When Tl2Ga2S3Se in Pm is calculated with hybrid DFT (HSE06), the volume per atom is 24.5 Å^3/atom. When Nb2 S4 Se4 Sn1 Ti1 in C2/m is calculated with DFT-LDA, the volume per atom is 19.9 Å^3/atom. When Br1 H2 Hg1 N1 in Pmma is calculated with r2SCAN+D3(BJ), the volume per atom is 16.5 Å^3/atom. When CoPdNi2 in I-4m2 is calculated with EAM (force field), the volume per atom is 12.1 Å^3/atom. When Ag3 Pd4 in C2/m is calculated with DFT (PBEsol), the volume per atom is 15.4 Å^3/atom. We ran DFT (PBEsol) on Au3 Bi3 In4 in P3m1 and found that its volume per atom is 26.2 Å^3/atom. We ran PET-MAD-S 1.6 (machine-learned potential) on Hf1 Ir2 Mg1 in P4/mmm and found that its volume per atom is 16.2 Å^3/atom. When AgVO3 (C2/c) is measured, the volume is 14.08 Å³/atom (diffraction). When α-AgVO3 in C2/c is calculated with MACE-MPA-0 (machine-learned potential), the volume per atom is 16.2 Å^3/atom. We ran DFT (r2SCAN) on K4 Na2 P1 Sb1 in Amm2 and found that its volume per atom is 33.9 Å^3/atom. When Ni2Zr2Ge3 in Cmcm is calculated with MACE-MPA-0 (machine-learned potential), the volume per atom is 15.9 Å^3/atom. We ran DFT (PBEsol) on Ga3 Y2 Zn1 in P3m1 and found that its volume per atom is 19.4 Å^3/atom. When Al2 Co3 Ga2 Ir1 in Pmmm is calculated with PET-OMat-S (machine-learned potential), the volume per atom is 12.4 Å^3/atom. We ran DFT (r2SCAN) on Ir2 Nb1 Ti1 Y1 in I$\bar{4}$m2 and found that its volume per atom is 19.8 Å^3/atom. We ran PET-MAD-S 1.6 (machine-learned potential) on Ge2 Sc1 Y1 in Pmc2$_1$ and found that its volume per atom is 21.0 Å^3/atom. When Mo5Ag in P2/m is calculated with MACE-MPA-0 (machine-learned potential), the volume per atom is 16.0 Å^3/atom. When Cd1 Hg1 Te2 in I$\bar{4}$2d is calculated with r2SCAN+D3(BJ)-ATM, the volume per atom is 34.9 Å^3/atom. We ran PET-MAD-S 1.6 (machine-learned potential) on Ag1 Ba1 Ga1 Zn2 in C2 (remark: doubtful) and found that its volume per atom is 22.5 Å^3/atom. When Ag1 Cu4 Ni3 in Pmm2 is calculated with DFT (r2SCAN), the volume per atom is 11.8 Å^3/atom. We ran SevenNet-l3i5 (machine-learned potential) on S1 Se1 Te2 Zn4 in Amm2 and found that its volume per atom is 25.6 Å^3/atom. We ran DFT-LDA on In4 S7 Se1 in Cm and found that its volume per atom is 21.9 Å^3/atom. We ran MS0 on Mo1 O8 Sr2 W1 in I$\bar{4}$m2 and found that its volume per atom is 17.1 Å^3/atom. When Li2 N5 Ta3 in C2/m is calculated with DFT (r2SCAN), the volume per atom is 9.9 Å^3/atom. When Ba1 Cl4 Sr1 in R$\bar{3}$m is calculated with DFT (r2SCAN), the volume per atom is 30.7 Å^3/atom. When Ge1 Hf1 O8 Si1 Ti1 in Imm2 is calculated with DFT (r2SCAN), the volume per atom is 10.0 Å^3/atom.